[r²SCAN] Ti3NiC [Cmcm]: bulk modulus = 175 GPa
[r²SCAN] nickelphosphide (trinickel phosphide), (1 3 0)-oriented surface, spin-restricted: surface energy = 1.85 J/m²
[r²SCAN] AlCTi3 [Pm-3m]: shear modulus = 109 GPa, Young's modulus = 266 GPa [experiment: shear modulus = 83.4 GPa (powder), Young's modulus = 208.9 GPa (powder)]
[r²SCAN] Co8Zn [I4/mmm]: shear modulus = 90 GPa, Young's modulus = 234 GPa
[r2SCAN+rVV10] Cu2GaInTe4 [I-4], (1 1 0)-oriented surface: surface energy = 0.48 J/m²
[r²SCAN] CaCuO2 [P4/mmm], (112) surface: ionization potential = 4.76 eV
[r²SCAN] monoclinic gallium(III) selenide, (0 1 0)-oriented surface: ionization potential = 5.67 eV
[r²SCAN] AlCdGaTe4 [I-4]: formation energy = -0.53 eV per atom
[HSE06+D3] AgErTe2 [P-421m]: bulk modulus in HSE06 = 52 GPa, shear modulus in HSE06 = 27 GPa, Young's modulus in HSE06 = 70 GPa, mean sound speed = 2.045 km/s, shear modulus of the softest plane and direction = 15.0 GPa
[r2SCAN+rVV10] alpha-GeTe [R3m]: shear modulus = 28.5 GPa, Young's modulus = 68 GPa [experiment: shear modulus = 23.4 GPa (ultrasonic pulse-echo time of flight), Young's modulus = 50.9 GPa (resonant ultrasound spectroscopy at room temperature)]
[r2SCAN+rVV10] double perovskite Ba2O6SbSc: density = 6.49 g/cm³, energy above competing phases = -150 meV/atom, cohesive energy = 5.90 eV/atom [experiment: Ba2O6SbSc (tetragonal): density = 6.54 g/cm³]
[SCAN] As14Ba3 [P21/c]: calculated band gap = 1.44 eV